Calculated properties

At the PET-OMat-S (machine-learned potential) level, V2Cu3Ni3 in Pmmm shows a formation energy of 0.08 eV/atom.

At the PBEsol+DMFT level, MnFe5CoGe in P2/m (+1% biaxial strain in the (100) plane) shows a largest lasting moment of a d shell in the paramagnet of 3.039 μB and a largest instantaneous moment of a d shell of 3.326 μB.

At the SOGGA level, Mn5FeCo4 in P4/mmm shows a computed band gap of 0.00 eV.

According to GGA-PBEsol, RuRh4Si5 in Cmmm has a density of states within about 0.2 eV of the Fermi level of 0.603 states/eV per atom.

According to r²SCAN, SnSO3 in P21/m (on the lattice of PbSO3) has a hole mass (harmonic mean over directions) of 1.327 m_e.

At the rVV10 level, C4H5BrN2O in P-1 (at 2 GPa) (remark: without LO-TO splitting) shows a highest zone-center phonon frequency of 3499 cm-1.

At the SevenNet-0 (machine-learned potential) level, Sc2PtAl4Sn2 in I4/mmm shows a volume of 20.1 Å³/atom.

According to mBJ, Hf2N2Se in P6_3/mmc (+1.6% biaxial strain in the (0001) plane, other dimensions held) has a hole mass (harmonic mean over directions) of 0.482 m_e.

According to rev-vdW-DF2, PbTa2O2F8 in P-1 has a formation energy of -3.01 eV/atom.

At the GGA-PBEsol level, Rb4K8SbAsBi2 in Imm2 (at 1 GPa) shows a longest distance from As to its first shell of neighbours of 3.440 Å and a change in volume of -7.245 %.

At the SevenNet-0+D3(BJ) (machine-learned potential) level, HfGe2SiO8 in Immm shows a formation energy of -2.38 eV/atom.

At the GGA-PBEsol level, Co2Fe4Ni3 in C2/m shows a density of 8.895 g/cm³, a mean distance to the nearest neighbour of 2.440 Å, a lattice constant a of 12.95 Å, a lattice constant b of 2.440 Å, a lattice constant c of 6.803 Å and a β of the conventional cell of 116.0 °.

According to r2SCAN+rVV10, RuCu11 in C2/m has a computed band gap of 0.00 eV.

According to GGA-PBEsol, CoNi3Cu2 in P3m1 (+1.2% uniaxial strain along [11-20]) has a volume of 10.7 Å³/atom.

According to PET-MAD-S 1.6 (machine-learned potential), InGa5AsP5 in P3m1 has an elastic constant C44 of 37.87 GPa, a Poisson's ratio (Hill average) of 0.252, a Vickers hardness (empirical estimate) of 6.552 GPa, a longitudinal speed of sound in a polycrystal of 5.415 km/s, a transverse speed of sound in a polycrystal of 3.118 km/s and an elastic Debye temperature of 370.8 K.

According to MGGAC, AgBi3O6 in P2/m has a computed smallest direct gap of 0.857 eV.

At the HSE12 level, Co2Ru4Ni6Cu3 in C2/m (-1.5% uniaxial strain along [010]) shows a density of states within about 0.4 eV of the Fermi level of 0.350 states/eV per atom, a spin polarisation near the Fermi level of 2.69 % and a largest spin moment on one atom of 2.416 μB.

At the r²SCAN level, Hf3FeCo2 in P-3m1 shows a computed band gap of 0.00 eV.

According to HSE, RbSeO2F in P2_1/m has a computed band gap of 4.88 eV.

At the DFT-LDA level, K5AgO2Se in P4/mmm (+2% uniaxial strain along [001]) shows a hole mass (harmonic mean over directions) of 2.220 m_e.

According to r²SCAN, TaMnNi2 in P4/mmm (remark: without LO-TO splitting) has a highest zone-center phonon frequency of 273 cm-1.

At the r²SCAN level, B1 columbium carbide (+2.25% shear strain between [110] and [001]) (remark: doubtful: the differences between the cells may be largely numerical noise or rounding) shows a density of states within about 0.2 eV of the Fermi level of 0.353 states/eV per atom and a mean Fermi velocity of 8.354 10⁵ m/s.

At the GGA-PBEsol level, Ca2CoPO6 in Fm-3m shows a formation energy of -2.20 eV/atom.

At the HSE06+D3(BJ) level, niobium(IV) sulfide in R-3m shows a density of states within about 0.2 eV of the Fermi level of 0.463 states/eV per atom, a mean Fermi velocity of 5.550 10⁵ m/s, a shear modulus (Hill average) of 30.46 GPa, a Young's modulus (Hill average) of 77.93 GPa, an elastic constant C11 of 178.2 GPa and an elastic constant C12 of 43.59 GPa.

According to HSE, CaZnBiSb in I4/mmm (+1% biaxial strain in the (100) plane) has a volume of 27.3 Å³/atom.

At the GGA-PBEsol level, NbCu7 in Fm-3m shows a volume of 12.4 Å³/atom.

In the lab, C5H4Br2OS2 (C2/c) at ambient pressure shows a volume of 15.00 Å³/atom (100 K, diffraction). According to HSE06+D3(BJ), C5H4Br2OS2 in C2/c (at 3 GPa) has a volume of 12.7 Å³/atom.

According to HSE03, Rh2ZnPdBi8 in I4/mmm has a computed band gap of 0.00 eV.

At the rev-vdW-DF2 level, Ti2S2SeTe in Cm (at 1 GPa) shows a volume of 21.1 Å³/atom.

According to WC, BaPd2Al5 in Immm (remark: doubtful: it includes the strain energy of another functional's geometry) has a formation energy of -0.63 eV/atom.

At the GGA-PBEsol level, BaPd2As2 in C2/m (at 3 GPa) shows a volume of 19.8 Å³/atom.

According to TASK, Sr2MgH6 in P-3m1 (+2% uniaxial strain along [11-20]) has a computed smallest direct gap of 4.928 eV.